Within r2SCAN+D3(BJ), 2H-WSSe is found to have a calculated smallest direct gap of 1.772 eV. In experiments on WSSe (alloy, P63/mmc), the optical gap is 1.77 eV (1 layer, micro-photoluminescence peak).

Na3HF2 (C2/m) was studied in GLLB-SC, where its calculated smallest direct gap equals 8.534 eV.

A (010) slab of ordered Sn0.5Si0.5O2 (Cmmm) (9.7 Å thick layer) was studied in PBE0@PBE, where its calculated smallest direct gap equals 3.987 eV.

Within PBE+D3(BJ), InGaSe2 (P3m1) is found to have a calculated smallest direct gap of 0.334 eV.

Within HSE06@PBE, ordered WS0.25Se1.75 (Cm) is found to have a calculated smallest direct gap of 1.837 eV.

Within PBE, a (11-20) slab of NaBiTe2 (R-3m) (6.8 Å thick layer) is found to have a calculated smallest direct gap of 0.521 eV.

The (0001) surface of β-Ge3N4 (P63/m) (6.1 Å film) was studied in PBE0@PBE, where its calculated smallest direct gap equals 3.208 eV.

Within HSE06@PBE, a (001) slab of tetragonal ZnP2 (9.2 Å thick layer) is found to have a calculated smallest direct gap of 2.429 eV. Experimentally, bulk ZnP2 (P41212) has a smallest direct gap of 2.46 eV (optical spectra).

A (010) slab of Si2N2O (Cmc21) (8.3 Å thick layer) was studied in PBE0@PBE, where its calculated smallest direct gap equals 5.236 eV.

Within PBEsol, a (100) slab of In5N2P2As (I-4m2) (3.9 Å thick layer) is found to have a calculated smallest direct gap of 0.334 eV.

Within HSE06, a (11-20) slab of ordered Sn0.5Ge0.25Si0.25 (R3m) (H-passivated thin film, t = 6.4 Å) is found to have a calculated smallest direct gap of 2.011 eV.

Within LDA, a (11-20) slab of ordered PbSe0.5Te0.5 (R-3m) (8.8 Å thick layer) is found to have a calculated smallest direct gap of 0.838 eV. Experiment gives bulk PbSe0.5Te0.5 (alloy, Fm-3m) a band gap of 0.3 eV (300 K, optical gap).

Within HSE06@PBE, the (111) surface of CaCl2 (Fm-3m) (15.3 Å film) is found to have a calculated smallest direct gap of 6.660 eV. Measurements on bulk CaCl2 (Pnnm) find a band gap of 10.5 eV (single crystal, XPS and quantum yield).

A (100) slab of rutile SnO2 (P42/mnm) (7.2 Å thick layer) was studied in PBEsol, where its calculated smallest direct gap equals 1.732 eV. Measurements on bulk SnO2 (rutile, P42/mnm) find a band gap of 3.8 eV (powder, UV-vis-NIR diffuse reflectance).

A (10-10) slab of InGa5P3As3 (P31m) (12.0 Å thick layer) was studied in r2SCAN, where its calculated smallest direct gap equals 1.676 eV.

A free-standing 2D crystal of 3R-GaSe (2-layer) was studied in HSE06@PBE, where its calculated smallest direct gap equals 2.278 eV. In the lab, GaSe (R3m) shows a band gap of 2.3 eV (film, doped, 3 layers, 77 K, Scanning tunnelling spectroscopy).

A (110) slab of zinc-blende Sn0.5Ge0.5 (H-passivated thin film, t = 6.6 Å) was studied in PBE, where its calculated smallest direct gap equals 0.952 eV.

Within LDA, a (001) slab of tetragonal SrMoO4 (9.1 Å thick layer) is found to have a calculated smallest direct gap of 3.518 eV.

Within PBEsol, scheelite-type RbTcO4 is found to have a calculated smallest direct gap of 3.576 eV.

Within PBE, a (110) slab of zinc-blende CuCl (5.8 Å thick layer) (remark: doubtful: the cells may differ in a second way, such as a distortion that only some of them made, so their differences needn't come from the stated change) is found to have a calculated smallest direct gap of 1.748 eV. Experimentally, bulk CuCl (F-43m) has a band gap of 3.4 eV (direct).

Within r2SCAN, a (10-10) slab of wurtzite MgTe (11.9 Å thick layer) is found to have a calculated smallest direct gap of 3.077 eV. Experimentally, bulk MgTe (β, wurtzite, P63mc) has a band gap of 3.49 eV (direct).

A (11-20) slab of layered hexagonal AlN (6.6 Å thick layer) was studied in PBE, where its calculated smallest direct gap equals 1.987 eV. Measurements on AlN (F-43m) find a smallest direct gap of 5.93 eV (film, spectroscopic ellipsometry).

Within HSE06@PBE, a (010) slab of Au2O3 (Fdd2) (12.8 Å thick layer) (remark: doubtful: the step to a band edge, which was taken from another method's bands, may not hold here) is found to have a calculated smallest direct gap of 1.184 eV.

Within HSE06@PBE, Sb4S3Te3 (Cm) is found to have a calculated smallest direct gap of 0.549 eV.

Within r2SCAN, ordered Hg0.5Cd0.5Se (P3m1) (remark: doubtful: the gap is so narrow that the bands may be crossed or inverted) is found to have a calculated smallest direct gap of 0.106 eV.

The (100) surface of AgCuIn2S4 (I-4) (11.2 Å film) was studied in PBEsol, where its calculated smallest direct gap equals 1.057 eV.

A (001) slab of rutile HfO2 (P42/mnm) (8.0 Å thick layer) was studied in vdW-DF-C09, where its calculated smallest direct gap equals 3.307 eV. In the lab, bulk HfO2 (phase not stated) shows a smallest direct gap of 5.9 eV.

Within PBE+D3(BJ), a free-standing 2D crystal of Ge2CO2 (I-4m2) (1L) is found to have a calculated smallest direct gap of 1.711 eV.

Within HSE06, a (11-20) slab of Al2NP (P3m1) (7.0 Å thick layer) is found to have a calculated smallest direct gap of 2.390 eV.

Within PBE0@PBE, a (010) slab of orthorhombic MgSiN2 (Pna21) (9.7 Å thick layer) is found to have a calculated smallest direct gap of 5.195 eV. Experiment gives MgSiN2 (Pna21) a smallest direct gap of 6.35 eV (film, optical transmittance).

The (100) surface of K2PtH4 (I4/mmm) (14.2 Å film) was studied in HSE06@PBE, where its calculated smallest direct gap equals 3.735 eV.

Within HSEsol, a free-standing 2D crystal of ordered BiBr0.5I2.5 (Cm) (1L) is found to have a calculated smallest direct gap of 3.438 eV.